According to SevenNet-0 (machine-learned potential), AgIr7 in P4/mmm has a volume of 15.1 Å³ per atom. At the DFT (PBEsol) level, trigonal GaIn2N3 in P3m1, no. 156 shows a volume of 14.1 Å³ per atom. At the DFT (PBEsol) level, hexagonal CNbSiZr in P63mc, no. 186 shows a volume of 14.6 Å³ per atom. According to PET-MAD-S 1.6 (machine-learned potential), monoclinic F3NSr3 in P21/m, no. 11 has a volume of 18.7 Å³ per atom. At the mBEEF level, orthorhombic Cl2F2KRb in Cmcm, no. 63 shows a volume of 24.2 Å³ per atom. According to DFT-LDA, tetragonal Cl8InK2Tl in I-4, no. 82 has a volume of 27.2 Å³ per atom. At the DFT (PBEsol) level, cubic AuCu4Hf in F-43m, no. 216 shows a volume of 13.4 Å³ per atom. At the DFT (PBEsol) level, tetragonal ordered In0.25Al0.75P in P-4m2, no. 115 (under an applied pressure of 2 GPa) shows a volume of 21.1 Å³ per atom. According to DFT (r2SCAN), hexagonal Al5Ti in P6322, no. 182 has a volume of 16.0 Å³ per atom. At the HISS level, triclinic AgCuIn2Se2Te2 in P1, no. 1 shows a volume of 28.9 Å³ per atom. According to DFT (PBEsol), cubic NiPtV6 in Pm-3, no. 200 has a volume of 12.9 Å³ per atom. At the PBEsol+D3(BJ)+U level, tetragonal AgCuS4SnZn in I-4, no. 82 shows a volume of 20.0 Å³ per atom. At the SOGGA level, monoclinic Hg2Pb4Se3Te3 in Cm, no. 8 shows a volume of 28.3 Å³ per atom. According to r2SCAN+rVV10, trigonal Cs2F6Pb in P-3m1, no. 164 has a volume of 19.1 Å³ per atom. At the SG4 level, hexagonal AuBa in P63/mmc, no. 194 shows a volume of 33.3 Å³ per atom. As measured, AuBa (Pnma) has a volume of 32.83 Å³/atom (diffraction). According to PET-OMat-S+D3(BJ) (machine-learned potential), layered lithium niobite (under biaxial strain of +2% in the (10-10) plane) has a volume of 9.8 Å³ per atom. In the lab, unstrained LiNbO2 (P63/mmc) shows a volume of 9.66 Å³/atom (diffraction).